Calculated properties

We ran DFT-HSE06 on Cs3AgO (space group Pm-3m) and found that its computed E$_g$ is 0.76 eV. We ran DFT-r2SCAN on Zn$_2$Ba$_3$O$_5$ (space group C2/c) and found that its computed E$_g$ is 2.50 eV. We ran r²SCAN+rVV10 on Ge2TaSe4 (space group P1) and found that its computed E$_g$ is 0.00 eV. When MoAlO$_3$ (space group P6$_3$/mmc) is calculated with r²SCAN+U, the computed E$_g$ is 3.73 eV. When BeBr2 (space group Pca21) is calculated with G0W0 with spin-orbit coupling, the computed E$_g$ is 7.26 eV. We ran DFT-HSE06 on Ir$_2$BaO$_6$ (space group P$\bar{3}$1m) and found that its computed E$_g$ is 1.38 eV. We ran DFT-HSE06 on BaC$_2$ (barium dicarbide) (space group P4$_2$/mnm) and found that its computed E$_g$ is 2.88 eV. We ran DFT-HSE06 on α-anhydrous beryllium sulfate and found that its computed E$_g$ is 9.22 eV. We ran DFT-r2SCAN on Ca3Y2Sb4 (space group Cc) and found that its computed E$_g$ is 0.34 eV. We ran DFT-HSE06 on AlRuNaH$_6$ (space group F$\bar{4}$3m) and found that its computed E$_g$ is 1.91 eV. We ran DFT-r2SCAN on Ga$_2$Mo$_4$Ti (space group P2/m) (without spin polarization) and found that its computed E$_g$ is 0.00 eV. When ordered Mg$_{0.4}$Cd$_{0.6}$S (space group Imm2) is calculated with DFT-HSE06, the computed E$_g$ is 2.92 eV. When Cu2NiN2F4 (space group P2/m) is calculated with DFT-HSE06, the computed E$_g$ is 3.32 eV. We ran DFT-HSE06 on AgI (silver monoiodide) (space group P$\bar{4}$2$_1$m) and found that its computed E$_g$ is 2.21 eV. When AgI (P63mc) is measured, the band gap is 2.8 eV. When Bi2IrO6 (space group Pbca) is calculated with r²SCAN+rVV10, the computed E$_g$ is 0.00 eV. We ran DFT-HSE06 on Cr$_2$PdRb$_2$Te$_4$ (space group Fddd) and found that its computed E$_g$ is 1.26 eV.